In4PAs2Sb (space group P-42m); HSE06; calculated widest band gap in the vicinity of the Fermi level 0.286 eV; calculated HOMO-LUMO energy gap ΔEHL 0.286 eV
HfPtSe2Te2, sheet; HSE03; calculated widest band gap in the vicinity of the Fermi level 0.608 eV; calculated HOMO-LUMO energy gap ΔEHL 0.608 eV
Sr2Ta2O7 (space group Cmcm); r2SCAN0; calculated widest band gap in the vicinity of the Fermi level 5.630 eV; calculated HOMO-LUMO energy gap ΔEHL 5.630 eV [lab value: band gap = 4.6 eV]
ordered Cd0.25Hg0.75S (space group Pmn21), Zn_Cd center, 1 out of 4; B3PW91; calculated widest band gap in the vicinity of the Fermi level 1.305 eV; calculated HOMO-LUMO energy gap ΔEHL 1.305 eV
In2BaTe4 (space group I422); HSE06; calculated widest band gap in the vicinity of the Fermi level 1.618 eV; calculated HOMO-LUMO energy gap ΔEHL 1.618 eV
BiCsSe2 (space group R-3m), Pb_Bi center, 1 out of 7; HSE06; calculated widest band gap in the vicinity of the Fermi level 0.946 eV; calculated HOMO-LUMO energy gap ΔEHL 0.505 eV; net μ_spin per cell 1 μ_B; largest local magnetic moment (spin contribution) 0.130 μ_B
ScInGa2N4 (space group C2/m), neutral Ga vacancy, 32-atom cell; HSE06 (remark: doubtful: the moment doesn't fit the electron count, so bands are partly filled on this k-mesh); calculated widest band gap in the vicinity of the Fermi level 2.232 eV; calculated HOMO-LUMO energy gap ΔEHL 0.000 eV; net μ_spin per cell 2.251 μ_B; largest local magnetic moment (spin contribution) 0.515 μ_B
zincblende beryllium selenide (space group F-43m), Sn_Se center, 1 out of 27; HSE06; calculated widest band gap in the vicinity of the Fermi level 1.031 eV; calculated HOMO-LUMO energy gap ΔEHL 0.000 eV; net μ_spin per cell 2 μ_B; largest local magnetic moment (spin contribution) 0.357 μ_B [lab value: undoped BeSe (F-43m): band gap = 4.0 eV]
Fr2AsCl5 (space group I4mm), neutral V_Cl center (site 1 of 2), periodic cell with 32 atoms; N12 (remark: doubtful); calculated widest band gap in the vicinity of the Fermi level 1.371 eV
ordered GeS0.5Te0.5 (space group Cc), neutral Te_i center, periodic cell with 32 atoms; HISS+SOC; calculated widest band gap in the vicinity of the Fermi level 0.458 eV; calculated HOMO-LUMO energy gap ΔEHL 0.458 eV
Cr3KO8 (space group P-1), neutral O_i center, periodic cell with 36 atoms; HSE06; calculated widest band gap in the vicinity of the Fermi level 2.641 eV; calculated HOMO-LUMO energy gap ΔEHL 2.641 eV; net μ_spin per cell 9 μ_B; largest local magnetic moment (spin contribution) 2.518 μ_B
LaAlTe2 (space group Pm), Bi substituting for Te (next to 1 Al), 1 in 12; HSE06; calculated widest band gap in the vicinity of the Fermi level 0.485 eV; calculated HOMO-LUMO energy gap ΔEHL 0.000 eV
Pb6SSe2Te3 (space group P3m1), Br_Se center (site 2 of 2), 1 out of 8; HSE06; calculated widest band gap in the vicinity of the Fermi level 0.757 eV; calculated HOMO-LUMO energy gap ΔEHL 0.000 eV
Ba3Se2Po (space group P-3m1), neutral H_i center, periodic cell with 24 atoms; HSE06 (remark: doubtful: the run may have ended in a false, metastable or unconverged electronic or spin state); calculated widest band gap in the vicinity of the Fermi level 0.646 eV; calculated HOMO-LUMO energy gap ΔEHL 0.000 eV; net μ_spin per cell 0.500 μ_B
CaAl2S2Se2 (space group Cccm); MVS; calculated widest band gap in the vicinity of the Fermi level 4.162 eV; calculated HOMO-LUMO energy gap ΔEHL 4.162 eV
BiAgLi2Cl6 (space group R3), neutral Bi_Li center (site 2 of 2), periodic cell with 30 atoms; PBEsol; calculated widest band gap in the vicinity of the Fermi level 1.958 eV; calculated HOMO-LUMO energy gap ΔEHL 1.958 eV
ReRb2FCl5 (space group I4mm), neutral V_F center, periodic cell with 36 atoms; HSE06; calculated widest band gap in the vicinity of the Fermi level 1.794 eV; calculated HOMO-LUMO energy gap ΔEHL 1.794 eV; net μ_spin per cell 13 μ_B
Zn6MgSe7 (space group R3m), neutral V_Se center (site 6 of 7), periodic cell with 42 atoms; r2SCAN+rVV10; calculated widest band gap in the vicinity of the Fermi level 1.924 eV; calculated HOMO-LUMO energy gap ΔEHL 1.924 eV
RbLiZnO2 (space group C2/m), In substituting for Zn, 1 in 6; SG4; calculated widest band gap in the vicinity of the Fermi level 1.598 eV; calculated HOMO-LUMO energy gap ΔEHL 0.000 eV
In3Ga4PAs6 (space group P1), neutral Ga vacancy (site 4 of 4), 28-atom cell; r2SCAN+rVV10 (remark: doubtful); calculated widest band gap in the vicinity of the Fermi level 0.448 eV
ordered AlP0.5Sb0.5 (space group Pmc21), Pb_Al center (site 2 of 2), 1 out of 16; PBEsol; calculated widest band gap in the vicinity of the Fermi level 0.214 eV; calculated HOMO-LUMO energy gap ΔEHL 0.000 eV
ZrSe2I2, As substituting for Se (site 1 of 2) in a sheet, 1 in 12; r2SCAN; calculated widest band gap in the vicinity of the Fermi level 0.580 eV; calculated HOMO-LUMO energy gap ΔEHL 0.580 eV
H8CdC4N6S4 (space group P-1), neutral S-on-C antisite (2-fold site), 46-atom cell; LDA; calculated widest band gap in the vicinity of the Fermi level 1.903 eV; calculated HOMO-LUMO energy gap ΔEHL 1.903 eV
Sc3InAl2N6 (space group Pmmm); SCAN+rVV10; calculated widest band gap in the vicinity of the Fermi level 1.179 eV; calculated HOMO-LUMO energy gap ΔEHL 1.179 eV
TiAgScS4 (space group Imma); HSE06; calculated widest band gap in the vicinity of the Fermi level 0.692 eV; calculated HOMO-LUMO energy gap ΔEHL 0.692 eV
B20 RuGe (space group P213); LC-ωPBE; calculated widest band gap in the vicinity of the Fermi level 4.803 eV; calculated HOMO-LUMO energy gap ΔEHL 4.803 eV [lab value: band gap = 0.15 eV (B20 cubic, ceramic, electrical resistivity)]
Al5As3Se3 (space group Pm), neutral V_As center (site 2 of 2), periodic cell with 33 atoms; r2SCAN+rVV10; calculated widest band gap in the vicinity of the Fermi level 0.522 eV; calculated HOMO-LUMO energy gap ΔEHL 0.522 eV
two-layer pseudowollastonite (CaSiO3) (space group C2/c), Bi substituting for Si (site 1 of 2), 1 in 6; HSE06 (remark: doubtful); calculated widest band gap in the vicinity of the Fermi level 2.432 eV
CdC4N2H4Cl2 (space group C2/m), Te_Cl center, 1 out of 4; GW (G₀W₀@r2SCAN) (remark: doubtful); calculated widest band gap in the vicinity of the Fermi level 2.223 eV
AlGaCu2S2Se2 (space group C2), Cl_S center, Cl doping level: 25%; vdW-DF; calculated widest band gap in the vicinity of the Fermi level 0.441 eV; calculated HOMO-LUMO energy gap ΔEHL 0.000 eV
InCu2ScO4 (space group C2/m), Ti_Sc center, 1 out of 4; HSE06 (remark: doubtful); calculated widest band gap in the vicinity of the Fermi level 1.511 eV
ordered Cd0.125Zn0.875O (space group P3m1), neutral V_O center (site 5 of 8), periodic cell with 64 atoms; r2SCAN+D4; calculated widest band gap in the vicinity of the Fermi level 0.979 eV; calculated HOMO-LUMO energy gap ΔEHL 0.979 eV